At the PBE level, RuNbN2 in P-3m1 shows a mean density of states in a window of roughly ±0.2 eV centred on E_F of 0.581 states/eV per atom.
At the PBE level, B33 ZrNi shows a mean density of states in a window of roughly ±0.2 eV centred on E_F of 0.680 states/eV per atom and a mean carrier speed at the Fermi energy of 3.151 10⁵ m/s.
At the r2SCAN level, NbC (niobium carbide) in Pm-3m (on the lattice of NbO) shows a mean density of states in a window of roughly ±0.2 eV centred on E_F of 0.921 states/eV per atom.
According to LDA, delta-tungsten mononitride (on the lattice of WC) has a mean density of states in a window of roughly ±0.2 eV centred on E_F of 0.493 states/eV per atom and a mean carrier speed at the Fermi energy of 7.126 10⁵ m/s.
According to PBE, intermetallic RePt in Pmma has a mean density of states in a window of roughly ±0.2 eV centred on E_F of 0.922 states/eV per atom, a mean carrier speed at the Fermi energy of 3.514 10⁵ m/s, an arithmetic mean of the Voigt and Reuss shear moduli of 132.7 GPa, an E_VRH of 349.3 GPa, a Poisson's ratio from the Hill-averaged bulk and shear moduli of 0.316 and an aggregate compressional wave velocity V_P of 4.845 km s⁻¹.
At the PBE level, cubic magnesium stannide (at 3 GPa) (remark: doubtful) shows a mean density of states in a window of roughly ±0.2 eV centred on E_F of 0.067 states/eV per atom.
According to PBEsol, TiTa2C3 in P-3m1 has a mean density of states in a window of roughly ±0.2 eV centred on E_F of 0.303 states/eV per atom.
At the LDA level, AuCu3-type YIn3 (at 2 GPa) shows a mean density of states in a window of roughly ±0.2 eV centred on E_F of 0.431 states/eV per atom.
In experiments on Ta (Im-3m), the plasma energy is 6.2 eV. At the PBE level, bcc tantalum shows a mean density of states in a window of roughly ±0.2 eV centred on E_F of 1.351 states/eV per atom, a mean carrier speed at the Fermi energy of 5.874 10⁵ m/s, a free-carrier plasma energy averaged over all directions of 8.708 eV and a product of resistivity and electron mean free path, averaged over directions of 4.285 10⁻¹⁶ Ω m².
At the RPBE level, fluorite-type AuGa2 shows a mean density of states in a window of roughly ±0.2 eV centred on E_F of 0.339 states/eV per atom, a mean carrier speed at the Fermi energy of 11.01 10⁵ m/s, an arithmetic mean of the Voigt and Reuss shear moduli of 15.80 GPa, an E_VRH of 43.56 GPa, an elastic stiffness c11 of 73.43 GPa and an elastic stiffness c12 of 53.02 GPa.
According to PW91, ZrVSi2 (zirconium vanadium silicide) in P4/mmm has a mean density of states in a window of roughly ±0.2 eV centred on E_F of 0.757 states/eV per atom and a mean carrier speed at the Fermi energy of 2.943 10⁵ m/s.
According to PBEsol+SOC, rhombohedral Sb in R-3m (at 0.5 GPa) (remark: doubtful) has a mean density of states in a window of roughly ±0.2 eV centred on E_F of 0.085 states/eV per atom.
At the TPSS level, intermetallic Mo3Ni in Pm-3m shows a mean density of states in a window of roughly ±0.2 eV centred on E_F of 0.824 states/eV per atom and a mean carrier speed at the Fermi energy of 5.325 10⁵ m/s.
According to PBE, B2 LuAu in Pm-3m has a mean density of states in a window of roughly ±0.2 eV centred on E_F of 0.496 states/eV per atom and a mean carrier speed at the Fermi energy of 7.144 10⁵ m/s.
According to WC+SOC, rock-salt LaP in Fm-3m (at 8 GPa) has a mean density of states in a window of roughly ±0.2 eV centred on E_F of 0.129 states/eV per atom.
At the PBEsol level, γ-titanium aluminide in P4/mmm shows a mean density of states in a window of roughly ±0.2 eV centred on E_F of 0.896 states/eV per atom, a mean carrier speed at the Fermi energy of 3.742 10⁵ m/s, a free-carrier plasma energy averaged over all directions of 4.933 eV, an unscreened plasma energy in the basal plane of 5.103 eV, a Drude plasma energy ħω_p along the c axis of 4.573 eV and a product of resistivity and electron mean free path, averaged over directions of 8.627 10⁻¹⁶ Ω m².
According to PBEsol, Nb2AlC MAX phase (-4.5% biaxial strain in the (10-10) plane, other dimensions held) has a mean density of states in a window of roughly ±0.2 eV centred on E_F of 0.357 states/eV per atom, an energy difference ΔE with respect to the unstrained lattice of 90.38 meV atom⁻¹ and an average in-plane stress (tensile positive) of -24.91 GPa.
Measurements on Ba (Im-3m) find a shear modulus of 4.9 GPa (bcc), a Young's modulus of 12.8 GPa (A2, 298 K), a C11 of 12.6 GPa (single crystal), a C12 of 8 GPa (single crystal) and a C44 of 9.5 GPa (300 K, inelastic neutron scattering). According to PBEsol, Ba (barium) in Im-3m has a mean density of states in a window of roughly ±0.2 eV centred on E_F of 1.296 states/eV per atom, an arithmetic mean of the Voigt and Reuss shear moduli of 6.39 GPa, an E_VRH of 15.59 GPa, an elastic stiffness c11 of 12.82 GPa, an elastic stiffness c12 of 7.53 GPa and an elastic stiffness c44 of 11.35 GPa.
At the RPBE level, diamond-cubic Ge in Fd-3m (at 2 GPa) shows a mean density of states in a window of roughly ±0.2 eV centred on E_F of 0.017 states/eV per atom.
According to PBE, NaCl-type yttrium monosulfide (+1% uniaxial strain along [110]) has a mean density of states in a window of roughly ±0.2 eV centred on E_F of 0.463 states/eV per atom, a mean carrier speed at the Fermi energy of 8.552 10⁵ m/s, a free-carrier plasma energy averaged over all directions of 6.709 eV, a product of resistivity and electron mean free path, averaged over directions of 10.09 10⁻¹⁶ Ω m², an energy difference ΔE with respect to the unstrained lattice of 0.365 meV atom⁻¹ and a uniaxial stress (+ tensile, − compressive) of 0.655 GPa.
According to LDA, TaP in P-6m2 (on the lattice of MoP) has a mean density of states in a window of roughly ±0.2 eV centred on E_F of 0.157 states/eV per atom and a mean carrier speed at the Fermi energy of 4.606 10⁵ m/s.
At the optB88-vdW level, ZnSe (zinc selenide) in P6_3/mmc (remark: doubtful) shows a mean density of states in a window of roughly ±0.2 eV centred on E_F of 0.064 states/eV per atom.
According to PBEsol, VNb2CN2 in P-6m2 has a mean density of states in a window of roughly ±0.2 eV centred on E_F of 0.415 states/eV per atom, an arithmetic mean of the Voigt and Reuss shear moduli of 195.2 GPa, an E_VRH of 486.0 GPa, an elastic stiffness c11 of 554.2 GPa, an elastic stiffness c12 of 208.4 GPa and an elastic stiffness c13 of 130.0 GPa.
According to PBE, ZrTiW2N4 (zirconium titanium tungsten nitride) in I-4m2 has a mean density of states in a window of roughly ±0.2 eV centred on E_F of 0.549 states/eV per atom.